Crystal  Symmetry  Case  Functional  Remark  Result  measured
HfZrSeSTe$_{2}$  -  2D form  DFT-PBEsol  -  work function 5.00 eV  -
In$_{2}$GaAlS$_{6}$  P$\bar{6}$m2  at p = 1 GPa  HSE06@PBE  -  theoretical E$_{g}$ (direct) 1.396 eV  -
HfW$_{2}$TaSi$_{4}$  Pm  -  rSCAN  -  average DOS within approximately ±0.4 eV of the Fermi level 0.438 states/eV per atom  -
LiCu$_{4}$PAs$_{2}$  P4/mmm  at p = 8 GPa  DFT-PBEsol  -  average DOS within approximately ±0.2 eV of the Fermi level 0.340 states/eV per atom  -
beta-Ga2O3  C2/m  -  MACE-MPA-0+D3(BJ) (machine-learned potential)  -  mean atomic volume 10.7 Å³/atom  volume = 10.44 Å³/atom (273 K, diffraction)
NiPdRh$_{4}$S$_{8}$  F$\bar{4}$3m  -2.4% (001) biaxial strain  DFT-PBE  -  ρ 5.917 g cm⁻³; nearest-neighbor distance averaged over all atoms 2.289 Å; shortest Rh–X distance (X in the first shell) 2.353 Å; d$_{max}$ from Rh to its first coordination shell 2.404 Å; out-of-plane strain ε$_{⊥}$ for the (001) orientation 2.878 %  -
half-Heusler yttrium platinum bismuthide  -  -  DFT-PBEsol  -  aggregate compressional wave velocity V$_{P}$ 3.786 km s⁻¹; transverse elastic wave velocity in the polycrystal 2.022 km s⁻¹; Debye temperature Θ$_{D}$ from the average sound velocity 231.6 K  Debye temperature = 222 K (single crystal, calorimetric, relaxation calorimetry)
Al$_{3}$Se$_{2}$S  Cm  -  PET-OMAD-S+D3(BJ) (machine-learned potential)  -  softest optical mode frequency at q = 0 (negative if unstable) 53.23 cm^-1  -
PtHg2  P4/mmm  +3% uniaxial strain along [110]  DFT-PBEsol  -  mean atomic volume 22.0 Å³/atom  unstrained PtHg2 (P4/mmm): volume = 21.33 Å³/atom (diffraction)
NbW  R$\bar{3}$m  -  DFT-r2SCAN  doubtful: it includes the strain energy of another functional's geometry  energy relative to the Cmmm ordering 1.908 meV/atom  -
Y$_{2}$Sc$_{5}$GaN$_{8}$  P4/mmm  under biaxial strain of +2% in the (001) plane, other dimensions fixed  DFT-HSE06  -  theoretical E$_{g}$ (direct) 1.182 eV  -
Li$_{2}$AlInTe$_{4}$  I$\bar{4}$  -  DFT-PBEsol  -  directional harmonic mean hole mass ⟨1/m$_{h}$*⟩⁻¹ 0.429 m0  -